Simulation summary

Compound	Space group	Theory	Volume [Å³ per atom]	experimental value
Ga4Al4P3N5	I-42m, No. 121	LDA	13.6	-
CoNiSi	F-43m, No. 216	MACE-MPA-0 (machine-learned potential)	13.1	-
ordered Cd0.6Zn0.4S0.6Te0.3Se0.1	P1, No. 1	PET-OMAD-S (machine-learned potential)	25.1	-
HfSnS3Se	Cm, No. 8	LDA	22.3	-
ordered Cs1.5K4.5ZnSe4	Cm, No. 8	PET-OMat-S (machine-learned potential)	35.6	-
ordered Ni6Al0.5Ga0.5Si	I4/mmm, No. 139	LDA	10.3	-
CdAs	Pbca, No. 61	PBEsol	23.4	-
NaZnP	P4/nmm	SevenNet-l3i5+D3(BJ) (machine-learned potential)	18.1	-
ordered Ba0.75Sr0.25Cl2	Pm-3m, No. 221	LDA	29.3	-
wurtzite HgS	P63mc	Stillinger-Weber (force field)	25.1	HgS (F-43m): volume = 25.05 Å³/atom (diffraction)
elemental lithium	Cmcm, No. 63	PET-OMat-S (machine-learned potential)	20.1	Li (Im-3m): volume = 21.63 Å³/atom (293 K, diffraction)
ordered Sn0.625Si0.375	P-43m, No. 215	r2SCAN	29.1	-
NaSr3IrO6	R-3c, No. 167	MACE-MPA-0 (machine-learned potential)	14.5	volume = 14.08 Å³/atom (diffraction)
rhombohedral trinickel carbide	-	PET-OMat-S (machine-learned potential)	9.8	-
tetragonal strontium titanium trioxide	-	MACE-MPA-0+D3(BJ) (machine-learned potential)	12.0	volume = 11.84 Å³/atom (diffraction)
In2Ga4As5P	Cm, No. 8	PBEsol	24.0	-
ordered Cs0.25K0.75Cl	Pm-3m, No. 221	PBE	35.9	-
ordered Cd0.75Zn0.25S0.5Te0.5	Cmm2, No. 35	PBE+D4	28.2	-
rock-salt ScN	Fm-3m	PBEsol	11.2	volume = 10.94 Å³/atom (diffraction)
Ga3Al2AsSb4	Cm	r2SCAN	27.8	-
GeSb2Se2Te2	R3m, No. 160	r2SCAN+rVV10	28.5	-
NiFe	Pmma	EAM (force field)	11.4	NiFe (P4/mmm): volume = 11.49 Å³/atom (diffraction)
ordered GaP0.5As0.5	Cm, No. 8	PET-MAD-S 1.6 (machine-learned potential)	21.5	-
ordered Ge0.75Si0.25	Cm, No. 8	vdW-DF-C09	22.8	-